Calculated properties

Within r2SCAN-L, Ta5Ge3 (I4/mcm) is found to have a lattice constant a of 6.645 Å and a lattice constant c of 12.062 Å. In experiments on Ta5Ge3 (I4/mcm), a = 6.599, c = 12.01 Å (α).
Within PBE, cubic Laves phase HfV2 is found to have a formation energy of 0.04 eV/atom.
LiClO4 (Pnma, orthorhombic) was studied in HSE06, where its calculated least direct gap equals 8.43 eV.
AsI3 (R-3, rhombohedral) (on the r2SCAN+rVV10 structure) was studied in r2SCAN0, where its calculated least direct gap equals 3.67 eV.
Within an optimally tuned hybrid, γ-Si3N4 (on the r2SCAN structure) is found to have a calculated least direct gap of 5.44 eV. When it is measured, the band gap is 4.8 eV (cubic spinel, powder, soft X-ray absorption and emission spectroscopy).
CsTa3O6(SeO3)2 (P-3m1, trigonal) (on the r2SCAN structure) was studied in r2SCAN with spin-orbit coupling, where its calculated least direct gap equals 3.08 eV.
Within PBEsol, M'-YTaO4 (P2/c, monoclinic) is found to have a lattice constant a of 5.100 Å, a lattice constant b of 5.419 Å, a lattice constant c of 5.284 Å and a cell angle β of 96.69 degrees. In experiments on it, a = 5.108 Å (powder XRD, on the paper's own axes).
CaTe2O5 (P21/c, monoclinic) was studied in LDA (remark: of the electrons alone, at long wavelengths), where its refractive index equals 2.03 and its birefringence equals 0.167.
Within B3LYP, 3R-CuInO2 is found to have a volume of 14.2 Å³/atom. In the lab, CuInO2 (R-3m) shows a volume of 13.60 Å³/atom (diffraction).
Within rVV10, mcconnellite (CuCrO2) is found to have a spin moment of Cr of 2.32 μB. When it is measured, the ordered moment is 2.8 μB (for Cr, give or take 0.2, the largest moment of an elliptical helix, at 5 K, by neutron diffraction, on a single crystal).
Within optB88-vdW, chalcopyrite CuGaSe2 is found to have a bulk modulus of 61 GPa. Experimentally, it has a bulk modulus of 71 GPa (chalcopyrite).
Within B3LYP, KTaO3 (Pm-3m) is found to have a highest phonon at Γ with LO-TO splitting of 785 cm⁻¹.
LaCuOS (P4/nmm, tetragonal) was studied in r2SCAN+rVV10, where its cohesive energy equals 5.87 eV per atom.
Within vdW-DF2, Rh2TiSn (I4/mmm, tetragonal) is found to have a volume of 17.1 Å³/atom.
Ni3Sn4 (C2/m) was studied in BLYP, where its isotropic shear modulus equals 32.2 GPa, its isotropic Young's modulus equals 84.5 GPa, its isotropic Poisson's ratio equals 0.312, its elastic constant C11 equals 130 GPa, its elastic constant C12 equals 50.7 GPa and its elastic constant C13 equals 43.6 GPa. Experimentally, it has a shear modulus of 50 GPa (293 K, from Young's modulus and Poisson's ratio measured in compression), a Young's modulus of 133.3 GPa (298 K) and a Poisson's ratio of 0.33 (298 K).
Within r2SCAN, WCl4 (C2/m, monoclinic) is found to have a lattice constant a of 12.199 Å, a lattice constant b of 6.465 Å, a lattice constant c of 8.307 Å and a cell angle β of 130.83 degrees. As measured, WCl4 (C2/m) has a = 11.782, b = 6.475, c = 8.062 Å (single crystal, single-crystal X-ray diffraction, on the paper's own axes).